Calculated properties

| Formula | Space group | Case | Functional | Remark | Result | expt. |
|---|---|---|---|---|---|---|
| orthorhombic antimony selenide | Pnma | atomically thin sheet, thickness 1 layer | PBE+D3(BJ) | - | VBM depth below vacuum 5.2 eV | Sb2Se3 (orthorhombic, Pbnm setting, Pnma): ionisation energy 5.13 eV ((100) face, XPS valence band edge and secondary electron cut-off) |
| lacunar spinel GaTa₄Se₈ | - | neutral vacant Se site (3-fold site), 26-atom supercell | DFT (PBEsol) | - | D(E) averaged from about 0.4 eV below to about 0.4 eV above E_F 0.361 states/eV per atom | - |
| tetragonal ordered Cd₀.₅Hg₀.₅Te | P4̄m2 | neutral Hg antisite on the Cd site, 32-atom supercell, elemental reference states | DFT (PBEsol) | doubtful | defect formation enthalpy ΔH_f 0.4 eV | - |
| trigonal TaSi₅C₆ | P3m1 | - | DFT (PBEsol) | - | enthalpy of formation -0.1 eV atom⁻¹ | - |
| orthorhombic ordered Cs₀.₅Rb₀.₅AuSe(010) surface | Amm2 | 14.3-Å-thick slab | DFT (PBE) | - | VBM depth below vacuum 4.1 eV | - |
| trigonal ordered Mg₀.₅Cd₀.₂₅Zn₀.₂₅O(112̄0) surface | P3m1 | 5.0-Å-thick slab | DFT (PBE) | - | VBM depth below vacuum 5.6 eV | - |
| tetragonal ordered Ga₀.₇₅Al₀.₂₅P | P4̄m2 | Sb atom occupying a P lattice site (next to 4 Ga), 1 of 16 replaced | DFT (r2SCAN) | - | substitution energy 1.1 eV | - |
| TaNbMoCo9 | R3m | - | DFT (PBE) | doubtful: it includes the strain energy of another functional's geometry | ΔH_mix relative to Ta₂MoCo₉ (R3m) and Nb₂MoCo₉ (R3m) 0.179 meV/atom | - |
| In2AlSb3 | I-4m2 | (100) surface, 4.5 Å film | PBE+D3(BJ) | - | E_vac − E_CBM 3.5 eV | - |
| monoclinic RuIr | C2/m | - | DFT (PBEsol) | - | enthalpy of formation 0.0 eV atom⁻¹ | - |
| monoclinic MgAl | P2/m | Li atom occupying a Mg lattice site (13-fold site), with 16.7% lithium | DFT (PBE) | - | D(E) averaged from about 0.4 eV below to about 0.4 eV above E_F 0.385 states/eV per atom | - |
| monoclinic Bi₂Se₃O₁₀ | C2/c | - | HSE03 | - | calculated max. energy gap near E_F 4.477 eV; calculated energy separation between the highest filled and lowest empty states 4.477 eV | - |
| orthorhombic Bi₂SeSCl₂ | Pmc2₁ | - | GLLB-SC | - | reciprocal of the direction-averaged inverse hole effective mass 0.846 m0 | - |
| orthorhombic ordered AgCl₀.₆Br₀.₄(100) surface | Immm | 3.9-Å-thick slab | DFT (PBEsol) | - | mean nearest-neighbor separation 2.425 Å; distance between the top and bottom atomic planes of the slab 5.308 Å; shortest interatomic distance 2.377 Å | - |
| trigonal InGaAlAs₃(112̄0) surface | P3m1 | 4.1-Å-thick slab | HSEsol | - | VBM depth below vacuum 5.8 eV | - |
| monoclinic GeBiSbTe₄ | P2₁/m | - | rev-vdW-DF2 | - | volume per atom 32 Å³ per atom | - |
| Nb2SSe3 | P3m1 | neutral B interstitial, 24-atom cell | DFT (PBE) | doubtful | D(E) averaged from about 0.4 eV below to about 0.4 eV above E_F 0.469 states/eV per atom | - |
| hexagonal WSeTe | P6₃mc | atomically thin sheet, 3 monolayers | DFT (PBE) | doubtful: the gap is so narrow that the bands may be inverted | reciprocal of the direction-averaged inverse hole effective mass 0.554 m0 | - |
| triclinic InAl₅As₆ | P1 | - | PBE+D3 | - | calculated max. energy gap near E_F 1.393 eV; calculated energy separation between the highest filled and lowest empty states 1.393 eV | - |
| beta-quartz germanium dioxide | P6₂22 | - | rigid-ion Morse (force field) | - | volume per atom 17 Å³ per atom | GeO2 (P42/mnm): volume 9.20 Å³/atom (diffraction) |
| ScNbInC | P63mc | - | DFT (PBE) | without LO-TO splitting | top zone-centre optical mode 567 cm-1 | - |
| SnSiC2 | P3m1 | - | DFT (PBEsol) | - | calculated VBM–CBM gap 0.9 eV | - |
| ordered SnMg₀.₂₅Cd₀.₇₅O₂ | - | atomically thin sheet | DFT (PBEsol) | doubtful | VBM depth below vacuum 5.4 eV | - |
| lead bromide iodide | - | atomically thin sheet | DFT (PBE) | - | E_vac − E_CBM 4.3 eV | - |